Computed values

With PBEsol, we obtain for the (11-20) surface of delafossite PdCoO2 in R-3m (7.0 Å film) an E_vac − E_F of 4.7 eV. In experiments on PdCoO2 (R-3m), the work function is 7.8 eV (single crystal, (0001) face, scanning tunnelling microscopy). With r²SCAN+SOC, we obtain for the (110) surface of ScTaRu2 in Fm-3m (8.9 Å film) an E_vac − E_F of 4.4 eV.